PET-MAD-S 1.6 (machine-learned potential) run on InAl₃N₂As₂ (P3m1, #156) (remark: without LO-TO splitting) finished: highest-frequency Γ mode without LO–TO splitting = 743 1/cm
PET-MAD-S 1.6 (machine-learned potential) run on Cu₂HgGeSe₂Te₂ (Fmm2, #42) (remark: without LO-TO splitting) finished: highest-frequency Γ mode without LO–TO splitting = 233 1/cm
PBEsol run on Ga7P2As2Sb3 (R3m) (remark: without LO-TO splitting) finished: highest-frequency Γ mode without LO–TO splitting = 348 1/cm
BLYP run on MgPdCuGa (F4̄3m, #216) (remark: without LO-TO splitting) finished: highest-frequency Γ mode without LO–TO splitting = 257 1/cm
r2SCAN run on HfSiO₄ (hafnium silicate) (P4̄2₁m, #113) (remark: without LO-TO splitting) finished: highest-frequency Γ mode without LO–TO splitting = 888 1/cm [lab value: HfSiO4 (I41/amd): highest zone-centre phonon 1018 cm⁻¹ (Raman spectroscopy)]
r2SCAN run on Hg₂Zn₃Se₅ (R3m, #160) (remark: without LO-TO splitting) finished: highest-frequency Γ mode without LO–TO splitting = 231 1/cm
GFN1-xTB (tight binding) run on Pb₅SnTe₆ (C2/m, #12), +2.25% (100) biaxial strain (remark: without LO-TO splitting) finished: highest-frequency Γ mode without LO–TO splitting = 168 1/cm
PET-OMAD-S (machine-learned potential) run on AgAlO₂ (silver aluminate) (I4̄2d, #122) (remark: without LO-TO splitting) finished: highest-frequency Γ mode without LO–TO splitting = 792 1/cm [lab value: AgAlO2 (3-layer polytype, R-3m): highest zone-centre phonon 711 cm⁻¹ (powder, Raman)]
r2SCAN run on CaZrH₆ (Fm3̄m, #225) (remark: without LO-TO splitting) finished: highest-frequency Γ mode without LO–TO splitting = 1828 1/cm
optPBE-vdW run on LaPd₂ (Fd3̄m, #227) (remark: without LO-TO splitting) finished: highest-frequency Γ mode without LO–TO splitting = 219 1/cm
PET-OMAD-S (machine-learned potential) run on MgHg2Cd2S5 (Imm2) (remark: without LO-TO splitting) finished: highest-frequency Γ mode without LO–TO splitting = 348 1/cm
SOGGA run on wurtzite cadmium oxide, uniaxially strained by +2% along [11̄00] (remark: without LO-TO splitting) finished: highest-frequency Γ mode without LO–TO splitting = 417 1/cm [lab value: unstrained CdO (rocksalt, Fm-3m): highest zone-centre phonon 262 cm⁻¹ (infrared measurements)]
SevenNet-l3i5 (machine-learned potential) run on AgNi₇ (P4/mmm, #123), at the lattice parameters of AgCu₇ (remark: without LO-TO splitting) finished: highest-frequency Γ mode without LO–TO splitting = 247 1/cm
PET-OMAD-S+D3(BJ) (machine-learned potential) run on Al₄TeSeS₂ (R3m, #160), at 4 GPa (remark: without LO-TO splitting) finished: highest-frequency Γ mode without LO–TO splitting = 488 1/cm
PBEsol run on ScHfMo4 (F-43m) (remark: without LO-TO splitting) finished: highest-frequency Γ mode without LO–TO splitting = 333 1/cm
PBEsol run on SrNiSeO₆ (P312, #149), at 4 GPa (remark: without LO-TO splitting) finished: highest-frequency Γ mode without LO–TO splitting = 717 1/cm